DFT results

Within HSE03, CaPd2SiP (I4mm) (+1% uniaxial strain along [100]) is found to have a density of states within about 0.2 eV of the Fermi level of 0.339 states/eV per atom.
Within HSE06+BSE, CaBr2 (R-3m) (on the lattice of SrBr2) is found to have a binding energy of the lowest direct exciton of 0.720 eV, an energy of the lowest bright exciton of 4.519 eV and a refractive index at 589 nm with excitons of 1.831.
CdCu8 (I4/mmm) was studied in DFT-PBEsol, where its lowest optical phonon at the zone centre (negative if imaginary) equals 115.0 cm⁻¹.
Within DFT-PBEsol, Co4AgRu5 (P4/mmm) (remark: doubtful) is found to have a magnetic moment of 0.33 μB per atom.
Within SOGGA11, Sr3V2O8 (C2) (remark: doubtful: it includes the strain energy of another functional's geometry) is found to have a formation energy of -2.43 eV per atom.
Cs3TaSe4 (I-42m) was studied in DFT-r2SCAN, where its hole mass (harmonic mean over directions) equals 2.343 m_e.
Ru3OsTe4Se4 (C2/m) was studied in MACE-MPA-0 (machine-learned potential), where its volume equals 21.4 Å³ per atom.
Within DFT-r2SCAN, Cs2KRbSe6 (Cm) is found to have a density of 4.003 g/cm³, a mean distance to the nearest neighbour of 2.830 Å, a lattice constant a of 10.89 Å, a lattice constant b of 8.119 Å, a lattice constant c of 8.110 Å and a β of the conventional cell of 90.17 °.
BaFe2N4O14 (C2/c) was studied in DFT-HSE06, where its magnetic moment equals 0.29 μB per atom.
Within DFT-r2SCAN, kesterite Cu2ZnSnSe4 (I-4) is found to have a lattice constant a of 5.700 Å, a lattice constant c of 11.39 Å, a density of 5.630 g/cm³ and a mean distance to the nearest neighbour of 2.441 Å. In the lab, it shows a = 5.693, c = 11.33 Å (tetragonal) and a density of 5.67 g/cm³.
AlYMg2 (Fm-3m) was studied in OFR2, where its calculated band gap equals 0.00 eV.
Within DFT (LDA), Ag2CuSn (P3m1) is found to have a density of states within about 0.2 eV of the Fermi level of 0.353 states/eV per atom.
Within DFT-PBEsol, Fe2Pt (C2/m) (at 3 GPa) is found to have a longest distance from Fe to its first shell of neighbours of 3.036 Å and a change in volume of -1.330 %.
Within DFT-r2SCAN, SnZrO3 (P4mm) (+0.5% uniaxial strain along [110]) is found to have a volume of 14.5 Å³ per atom.
BaWO4 (I41/amd) was studied in DFT-HSE06, where its bulk modulus equals 54 GPa. In the lab, BaWO4 (scheelite, I41/a) shows a bulk modulus of 57 GPa (powder x-ray diffraction under pressure).
Within DFT-HSE06, Sr3Ga2S6 (I4/mmm) (remark: doubtful: it includes the strain energy of another functional's geometry) is found to have a formation energy of -1.46 eV per atom.